Simulation summary

triclinic C$_{26}$H$_{26}$S$_{2}$ in P$\bar{1}$, triclinic, at p = 4 GPa / r2SCAN+D3(BJ) / lattice parameter a: 4.151 angstrom / b-axis length: 8.904 angstrom / c lattice constant: 11.43 angstrom / volumetric mass density: 1.638 g/cm3 / average nearest-neighbor distance: 1.166 angstrom / d$_{min}$(C–first shell): 1.077 angstrom [lab value: C26H26S2 (P-1): a = 4.584, b = 9.223, c = 12.488 Å (single crystal, 120 K, single-crystal X-ray diffraction, on the paper's own axes)]
tetragonal La$_{2}$Cr$_{2}$CSi$_{2}$ in I4/mmm, tetragonal / HSE06 hybrid DFT / wavenumber of the lowest-lying optical phonon at the Brillouin zone centre (negative if imaginary): 101.8 cm-1